{"compound": "tetragonal W2CoNi", "space_group": "P4/mmm", "method": "PBE", "remark": "not the ground state", "net spin moment [μ_B/atom]": 0.17}
{"compound": "trigonal BaSr2Ti3O9", "space_group": "P-3m1", "method": "PBE", "remark": "doubtful: it includes the strain energy of another functional's geometry", "formation energy [eV/atom]": -3.12}
{"compound": "orthorhombic TiTa3Mo4", "space_group": "Cmm2", "system": "+0.5% (010) biaxial strain", "method": "r²SCAN", "density of states within about 0.2 eV of the Fermi energy [states/eV per atom]": 0.899, "strain energy per atom [meV atom⁻¹]": 0.794, "average in-plane normal stress (+ tensile, − compressive) [GPa]": 1.403}
{"compound": "51R-SiC", "space_group": "R3m", "method": "HSE06", "computed Eg [eV]": 2.89, "measured": "SiC (4H, P63mc): band gap = 3.26 eV (indirect)"}
{"compound": "rhombohedral MoCoAl10", "space_group": "R-3", "system": "under biaxial strain of +2.4% in the (0001) plane, other dimensions fixed", "method": "PET-OMat-S (machine-learned potential)", "strain energy per atom [meV atom⁻¹]": 12.41, "average in-plane normal stress (+ tensile, − compressive) [GPa]": 5.199}
{"compound": "LuSiGeTaO8", "space_group": "I-4m2", "method": "LDA", "V/N [Å³ per atom]": 11.0}
{"compound": "SiGe", "space_group": "P-3m1", "method": "revPBE", "remark": "doubtful: the gap is so narrow that the bands may be crossed or inverted", "computed Eg [eV]": 0.03, "measured": "Si0.5Ge0.5 (alloy, amorphous): optical gap = 1.43 eV (film, hydrogenated a-Si,Ge:H, about 50 at.% Ge, magnetron sputtered, Tauc plot)"}
{"compound": "CsCl-type RbBr", "system": "uniaxial strain ∥ [110]: +2.25%", "method": "PBE", "V/N [Å³ per atom]": 37.3, "measured": "unstrained RbBr (Fm-3m): volume = 40.65 Å³/atom (diffraction)"}
{"compound": "tetragonal MoAl2", "space_group": "P4/mmm", "system": "-1.5% (001) biaxial strain", "method": "PBE", "lattice strain Δd/d0 of the (001) planes [%]": 0.805}
{"compound": "orthorhombic CaNiOS", "space_group": "Pmmm", "method": "SCAN", "computed Eg [eV]": 0.00}
{"compound": "IrCoAl2", "space_group": "P4/mmm", "method": "PBE", "net spin moment [μ_B/atom]": 0.06}
{"compound": "tetragonal HfZr2C3", "space_group": "I4/mmm", "system": "lattice parameters set to HfTa2C3 values", "method": "PBE", "nearest-neighbor distance averaged over all atoms [angstrom]": 2.252, "mean Zr-site bond distance (CN = 6) [angstrom]": 2.266}
{"compound": "trigonal InGa3Se3S", "space_group": "P3m1", "system": "-0.8% (0001) biaxial strain", "method": "PBE+D3(BJ)", "computed Eg (direct) [eV]": 0.880}
{"compound": "tetragonal Hf2Zr3N5", "space_group": "I4/mmm", "method": "rSCAN", "density of states within about 0.2 eV of the Fermi energy [states/eV per atom]": 0.309}
{"compound": "monoclinic Ru2Co2NiSi10", "space_group": "Cm", "system": "+3% (001) biaxial strain", "method": "MACE-MPA-0 (machine-learned potential)", "strain energy per atom [meV atom⁻¹]": 14.52, "average in-plane normal stress (+ tensile, − compressive) [GPa]": 5.371}
{"compound": "GaCl2", "space_group": "Pnna", "system": "+3% biaxial strain in the (001) plane", "method": "PBEsol", "strain energy per atom [meV atom⁻¹]": 2.901, "average in-plane normal stress (+ tensile, − compressive) [GPa]": 0.449}